DFT results

Lu₆NbO₁₂ [#148] by optB88-vdW => calculated E_g 0.00 eV
Ti₂Mo₂C₃N [#65] by HSE12s => calculated E_g 0.00 eV
Al₄SiGe₃P₄ [#8], (001) plane strained biaxially by +2% by DFT-HSE06 => calculated E_g 1.03 eV
Zr₃AgAl₃Si₂ [#189] by DFT-r2SCAN => calculated E_g 0.00 eV
CdPbSSe [#156] by HISS => calculated E_g 1.50 eV
Be₂Mg₂OTe₃ [#115] by DD-RSH-CAM => calculated E_g 2.14 eV
SnSiGe₂ [#6] by r²SCAN+SOC => calculated E_g 0.00 eV
Ta4GaZnC2 [P-6m2] by DFT-r2SCAN => calculated E_g 0.00 eV
Ca2MgNP [P4/mmm] by N12-SX => calculated E_g 0.32 eV
BaAlIn₃ [#107], lattice parameters set to BaMgIn₃ values by DFT-PBEsol => calculated E_g 0.00 eV
TaMoRu₃Ir₃ [#187] by DFT-r2SCAN => calculated E_g 0.00 eV
moncheite (PtTe₂), uniaxial strain ε = +0.5% along [112̄0] by PBEsol+SOC => calculated E_g 0.00 eV; vs experiment: PtTe2 (1T monolayer, P-3m1): band gap = 0.51 eV (monolayer, film, scanning tunneling spectroscopy)
ScZnAlO₄ [#74], lattice parameters set to ScZnGaO₄ values by DD-PBE0 => calculated E_g 5.88 eV
LiMgH₃ [#161] by DFT-HSE06 => calculated E_g 5.14 eV
Pd2NiSn4 [R-3m] by rMS-RPBEl => calculated E_g 0.00 eV
TiCr₅ [#12], (010) plane strained biaxially by -2.4% by HSEsol => calculated E_g 0.00 eV